First-principles data

crystal & symmetry & system & measured & method & remark & result \\
\hline
BaSiN2 & I-42d & - & - & DFT (PBEsol) & - & softest optical mode frequency at q = 0 (negative if unstable) 82.76 cm⁻¹ \\
MgRhZn & Amm2 & +3% biaxial strain in the (100) plane, other dimensions held & - & r2SCAN meta-GGA & without LO-TO splitting & highest Γ-point phonon frequency 315 cm⁻¹ \\
B1 zirconium nitride & - & -2.4% biaxial strain in the (111) plane & - & GW (G0W0 from PBEsol) & - & electronic DOS in a window of about ±0.2 eV centered on the Fermi energy 0.305 states/eV per atom; average electron speed at the Fermi level 10.52 10⁵ m/s \\
BN & F-43m & -1.5% uniaxial strain along [111] & unstrained BN (zinc blende, F-43m): highest zone-centre phonon 1055 cm⁻¹ (UV Raman) & r2SCAN meta-GGA & without LO-TO splitting & highest Γ-point phonon frequency 1088 cm⁻¹ \\
MgInAlSe4 & I-4 & - & - & DD-RSH-CAM & - & computed smallest valence-to-conduction band gap at the same k-point 3.390 eV \\
TiSi2C3 & P3m1 & at 20 GPa & - & r²SCAN0 & - & computed energy gap 2.9 eV \\
rhombohedral lanthanum ferrite & - & - & LaFeO3 (orthorhombic perovskite, Pnma): saturation moment per atom 0.0088 μB (single crystal, in a saturating field, weak ferromagnetic moment of canted antiferromagnet) & vdW-DF-cx & - & magnetization M 0.6 μB per atom \\
LiYCl4 & C2/m & - & - & HSE06+D3 & without LO-TO splitting & highest Γ-point phonon frequency 310 cm⁻¹ \\
MgPb3SnS5 & R3m & -3.6% uniaxial strain along [0001] & - & PBE0-1/3 & - & volume 24 Å³ per atom \\
Rb3InP2 & Ibam & - & - & DFT (PBEsol) & without LO-TO splitting & highest Γ-point phonon frequency 264 cm⁻¹ \\
Ba3Sn2O7 & Cmmm & - & - & r2SCAN meta-GGA & - & ε_s 21 \\
Si3Ge3N8 & R-3m & - & - & MACE-MPA-0 (machine-learned potential) & without LO-TO splitting & highest Γ-point phonon frequency 885 cm⁻¹ \\